At the PBE0 level, cubic cadmium(II) selenide [F-43m] (+0.5% uniaxial deformation along [110]) shows a calculated direct gap Eg,dir of 2.026 eV. In experiments on unstrained CdSe (sphalerite, F-43m), the band gap is 1.7 eV (300 K, direct).
At the SCAN level, GeSi3O8 [Pmmm] (-1.5% uniaxial strain along [001]) shows a calculated direct gap Eg,dir of 4.811 eV.
According to PBE, trigonal Cr2NaK3O8 (+3% uniaxial deformation along [0001]) has a calculated direct gap Eg,dir of 2.956 eV.
According to HSE06@PBE, a sheet of Sb2SeTe2 (+3% uniaxial strain along a shortest lattice vector) has a calculated direct gap Eg,dir of 1.150 eV.
At the r2SCAN level, ordered Zr0.25Ti0.75O2 [Cm] (pressure: 20 GPa) shows a calculated direct gap Eg,dir of 2.912 eV.
At the r2SCAN level, α-selenium(I) bromide (pressure: 8 GPa) shows a calculated direct gap Eg,dir of 1.192 eV.
At the BLYP level, ordered NaBr0.75Cl0.25 [Pm-3m] shows a calculated direct gap Eg,dir of 4.295 eV.
According to PBEsol, ordered Sn0.5Si0.5O2 [P2_1] (+0.5% equibiaxial strain in (010)) has a calculated direct gap Eg,dir of 2.568 eV.
At the PBEsol level, cubic perovskite lead metastannate shows a calculated direct gap Eg,dir of 2.063 eV. As measured, PbSnO3 (Fd-3m) has a band gap of 2.8 eV (powder, UV-vis diffuse reflectance).
At the PBE0@PBE level, NbLi2AsO6 [R3] shows a calculated direct gap Eg,dir of 5.414 eV.
According to PBE, ordered Sc0.8In0.2N [R-3m] (+1.5% equibiaxial strain in (10-10)) has a calculated direct gap Eg,dir of 1.341 eV.
At the PBE+D3(BJ) level, ordered W0.75Mo0.25Se2 [Pmm2] (+1% equibiaxial strain in (010)) shows a calculated direct gap Eg,dir of 1.113 eV.
According to PBEsol, titanium orthosilicate [Cmmm] has a calculated direct gap Eg,dir of 1.086 eV.
At the PBEsol+D3(BJ) level, a 2D sheet of Ga2Tl2SeSTe2 shows a calculated direct gap Eg,dir of 1.090 eV.
According to HSEsol, AlGa2AsSb2 [P3m1] has a calculated direct gap Eg,dir of 0.831 eV.
According to PBE, Ti2N2S [Cmc21] (at 4 GPa) has a calculated direct gap Eg,dir of 1.813 eV.
At the PBE0 level, strontium titanium trioxide [P4mm] shows a calculated direct gap Eg,dir of 4.468 eV. Experiment gives SrTiO3 (perovskite, Pm-3m) a smallest direct gap of 3.75 eV (ellipsometry).
According to PBEsol, manganese(II) aluminate spinel has a calculated direct gap Eg,dir of 2.311 eV.
According to PW91, rock-salt lead monoselenide [Fm-3m] (-0.5% equibiaxial strain in (111)) has a calculated direct gap Eg,dir of 0.244 eV. Measurements on unstrained PbSe (rocksalt, Fm-3m) find a smallest direct gap of 0.29 eV (300 K, direct).
At the GW (G0W0 from PBE) level, barium metatitanate [Pm-3m] (at the lattice parameters of SrTiO3) shows a calculated direct gap Eg,dir of 3.369 eV. When unstrained BaTiO3 (Pm-3m) is measured, the band gap is 3.41 eV (thermal gap from high-temperature equilibrium conductivity (above 600 C), conductivity minimum vs PO2).
At the rev-vdW-DF2 level, NbReS2Se2 [Cm] shows a calculated direct gap Eg,dir of 1.223 eV.
According to r2SCAN+rVV10, ordered Cd0.8Hg0.2Te [R3m] has a calculated direct gap Eg,dir of 0.638 eV. In experiments on Cd0.8Hg0.2Te (alloy, F-43m), the band gap is 1.05 eV (300 K, optical transmission).
According to PBE0@PBE, SnGeSTe [Cm] (-3% [010] uniaxial strain, lateral dimensions fixed) has a calculated direct gap Eg,dir of 1.244 eV.
According to PBEsol, Zn4Cd3MgO8 [P3m1] has a calculated direct gap Eg,dir of 0.321 eV.